Simulation summary

## Na9Sb2P (C2/m), S substituting for Sb, 1 in 4
PBE results
calculated maximum bandgap in the neighbourhood of the Fermi energy: 0.248 eV
calculated energy separation between the highest filled and lowest empty states: 0.000 eV

## monoclinic Ag2PdP2O7 (C2/c, No. 15)
PBE results
unit-cell parameter a: 16.53 angstrom
b-axis lattice constant: 5.686 angstrom
lattice parameter c: 8.633 angstrom
lattice angle β of the conventional cell: 120.9 degrees
observed: a = 15.739, b = 5.718, c = 8.187 Å (single crystal, 293 K, single-crystal X-ray diffraction, on the paper's own axes)

## trigonal Nb2S3Se (P3m1, No. 156)
r2SCAN+D3(BJ)-ATM results
remark: doubtful
density of electronic states g(E) within roughly 0.4 eV on either side of the Fermi level: 0.665 states/eV per atom

## orthorhombic Ta3CN2(010) (Ama2, No. 40), 4.5 Å thick
PBEsol results
work function: 4.7 eV

## rhombohedral In2Al3P2As3 (R3m, No. 160)
LDA results
lowest zone-center optical phonon frequency (negative if imaginary): 39.93 cm-1

## InGa2Al3As2P4 (Cm)
r2SCAN results
E_form: -0.6 eV per atom

## orthorhombic CoCuAl2 (Pmn2_1, No. 31)
PBEsol results
E_form: -0.3 eV per atom

## monoclinic TiPdSi2 (P2_1/m, No. 11)
PET-MAD-S 1.6 (machine-learned potential) results
remark: without LO-TO splitting
highest Γ-point phonon frequency: 432 cm-1

## cubic Pb4Te3S (Pm-3m, No. 221)
PET-OMAD-S (machine-learned potential) results
volume: 32 Å3/atom

## orthorhombic TaW(100) (Cmmm, No. 65), 8.0 Å thick
r2SCAN results
surface energy per unit area: 3.7 J/m^2

## orthorhombic CrGeTe2(001) (Pnnm, No. 58), 4.0 Å thick
LDA results
work function: 4.4 eV

## orthorhombic MgZn2O3(010) (Imm2, No. 44), 9.7 Å thick
PBEsol results
average nearest-neighbor distance ⟨dNN⟩: 1.923 angstrom
film thickness t from the outermost nuclear positions: 8.011 angstrom
min. internuclear distance: 1.853 angstrom

## Pt2CuZn (Fm-3m), (110) surface, 8.5 Å film
PBEsol results
average nearest-neighbor distance ⟨dNN⟩: 2.581 angstrom
film thickness t from the outermost nuclear positions: 6.664 angstrom
min. internuclear distance: 2.565 angstrom

## trigonal AlGa3Te2Se2 (P3m1, No. 156)
PBE+D3(BJ) results
calculated energy band gap: 0.6 eV

## trigonal K2PtC2(11-20) (P-3m1, No. 164), 10.4 Å thick
r2SCAN results
average nearest-neighbor distance ⟨dNN⟩: 2.030 angstrom
film thickness t from the outermost nuclear positions: 7.734 angstrom
min. internuclear distance: 1.267 angstrom

## Ba2AlSb (Amm2), neutral Ba interstitial, 32-atom cell
PBEsol results
remark: doubtful: the average over energy may be far from the value at the Fermi level itself, and can even change the other way
density of electronic states g(E) within roughly 0.4 eV on either side of the Fermi level: 0.626 states/eV per atom